{"formula": "CrTlO2Cl2", "sg": "Pmm2", "case": "AFM, alternating (001) planes", "xc": "PBE0", "computed band gap [eV]": 3.35}
{"formula": "Pu-Ni compound PuNi3", "sg": "Pm-3m", "xc": "r2SCAN-L", "computed band gap [eV]": 0.00}
{"formula": "LaAuCdAs2 (lanthanum gold cadmium arsenide)", "sg": "P3m1", "xc": "HSE06", "remark": "doubtful", "computed band gap [eV]": 0.39}
{"formula": "C3H5N5", "sg": "P21/c", "xc": "HSE06+D3(BJ)", "computed band gap [eV]": 5.09}
{"formula": "In2SnC (indium tin carbide)", "sg": "P63/mmc", "xc": "HSE06", "computed band gap [eV]": 0.00}
{"formula": "Au-Ni-Sn compound AuNi2Sn2", "sg": "Pmma", "xc": "LDA", "computed band gap [eV]": 0.00}
{"formula": "CdSiO3", "sg": "P21/c", "case": "uniaxially strained by -1% along [010]", "xc": "HSE06", "computed band gap [eV]": 4.43, "experiment": "unstrained CdSiO3 (P21/c): band gap = 5.1 eV (powder, 10 K, synchrotron UV-VUV luminescence excitation edge)"}
{"formula": "CsBiF4 (cesium bismuth fluoride)", "sg": "C2", "xc": "HSE06", "remark": "doubtful: it relaxed to a cell whose proportions differ from the given one's by over 8%", "computed band gap [eV]": 6.28}
{"formula": "ZrNbVN3", "sg": "Imm2", "case": "-2.4% biaxial strain in the (001) plane, other dimensions held", "xc": "PBEsol", "computed band gap [eV]": 0.00}
{"formula": "CO2", "sg": "P42/mnm", "case": "P42/mnm starting geometry", "xc": "M08-SO", "computed band gap [eV]": 10.81}
{"formula": "Cr-Mn compound CrMn2", "sg": "Fd-3m", "xc": "r²SCAN", "computed band gap [eV]": 0.00}
{"formula": "CaNi2Sb2 (calcium nickel antimonide)", "sg": "I4/mmm", "case": "at the lattice parameters of SrNi2Sb2", "xc": "HSE06", "computed band gap [eV]": 0.00}